First-principles data

[HSE06@PBE] Cs2SnBr2I4 (101) (space group I4/mmm), 20.5 Å thick layer: computed smallest direct gap = 1.302 eV; vs experimental value: Cs2SnBr2I4 (alloy, Fm-3m): optical gap 1.4 eV (film, UV-vis-NIR absorption edge)
[r2SCAN+rVV10] NiCu2 (space group Fmmm): density of states within about 0.4 eV of the Fermi level = 0.675 states/eV per atom
[PBEsol+D3(BJ)] Na2Li2TeSe (11-20) (space group R3m), 9.4 Å thick layer (remark: doubtful: it includes the strain energy of another functional's geometry): surface energy = 0.48 J/m²
[DFT (PBEsol)] Sc2GaAlN4 (11-20) (space group P3m1), 8.3 Å thick layer: mean distance to the nearest neighbour = 1.936 Å, distance between the film's outermost nuclei = 7.014 Å, shortest distance between two atoms = 1.809 Å
[DFT (PBE)] B31 NiSi (001), 5.5 Å thick layer: density of states within about 0.2 eV of the Fermi level = 0.586 states/eV per atom
[DFT (PBEsol)] W2Mo (010) (space group Fmmm), 11.1 Å thick layer: work function = 4.77 eV
[DFT (r2SCAN)] Fe3Sn (space group P63/mmc): magnetic moment = 1.90 μB per atom; vs experimental value: saturation moment per atom 1.7 μB (single crystal, 2 K, SQUID magnetometry)
[WC] Sr2Pb2ZrSnTi2O12 (space group I4mm) (remark: doubtful: it includes the strain energy of another functional's geometry): formation energy = -2.61 eV per atom
[DFT-LDA] cubic CsPbBr3: volume = 38.7 Å³ per atom; vs experimental value: volume 40.45 Å³/atom (diffraction)
[hybrid DFT (HSE06)] Ga3PAsSb (space group P3m1), tin-for-gallium substitution (next to 1 As and 3 P), on 1 of 12 sublattice sites (remark: doubtful): net spin moment of the cell = 0.000 μB, largest spin moment on one atom = 0.000 μB
[DFT (r2SCAN)] CoNiAl2 (space group Pmma), neutral antisite cobalt on the nickel sublattice, 32-atom host supercell, chemical potentials taken from the elemental phases (remark: doubtful: it includes the strain energy of another functional's geometry): formation energy = -0.14 eV
[hybrid DFT (HSE06)] InGaS2 (space group P63mc), silicon-for-gallium substitution, 12.5% Si doping, +1.5% biaxial strain in the (0001) plane (remark: doubtful): net spin moment of the cell = 0.500 μB, largest spin moment on one atom = 0.037 μB
[DFT-LDA] SnSi3 (001) (space group Cmcm), 6.0 Å slab, dangling bonds saturated with H: electron affinity = 3.54 eV
[HSE06@PBE] Bi2Te3 (space group R-3m), isolated sheet, 2 layers thick: computed band gap = 0.83 eV; vs experimental value: Bi2Te3 (R-3m): band gap 0.1 eV (film, 2 layers, Scanning tunnelling spectroscopy)
[DFT (PBE)] HgMg3S3Se (11-20) (space group P3m1), 6.2 Å thick layer: mean distance to the nearest neighbour = 2.438 Å, distance between the film's outermost nuclei = 4.507 Å, shortest distance between two atoms = 2.372 Å
[AM05] AlB2-type NbB2, +1.2% biaxial strain in the (0001) plane: density of states within about 0.4 eV of the Fermi level = 0.326 states/eV per atom
[DFT-LDA] SnGeSSe (space group R3m), neutral antisite selenium on the sulfur sublattice, 28-atom simulation cell (remark: doubtful: it relaxed to a cell whose proportions differ from the given one's by over 8%): computed gap between filled and empty levels = 0.170 eV
[WC] MgIn2As (space group Cm): computed band gap = 0.00 eV
[DFT (PBEsol)] Sc3In2N5 (space group C2/m), neutral nitrogen vacancy defect (site 1 of 3), 30-atom host supercell, chemical potentials taken from the elemental phases: formation energy = 2.88 eV
[DFT (PBE)] InGaAlAs3 (010) (space group Imm2), 6.2 Å thick layer: computed band gap = 0.32 eV
[DFT (PBEsol)] YNi2B2C (space group I4/mmm), copper-for-nickel substitution, 25% Cu-doped: lattice constant a = 3.504 Å, lattice constant c = 10.48 Å, mean distance from the doped site to its 4 nearest neighbours = 2.141 Å, change in volume per atom = 1.626 %
[PET-OMAD-S (machine-learned potential)] B20 PtAl (space group P213): volume = 14.4 Å³ per atom
[DFT (PBEsol)] WNi (space group P4/mmm), neutral Ni vacancy, 32-atom cell, W-rich: formation energy = 2.55 eV
[MACE-MPA-0 (machine-learned potential)] FeCo3 (space group Fm-3m): volume = 11.4 Å³ per atom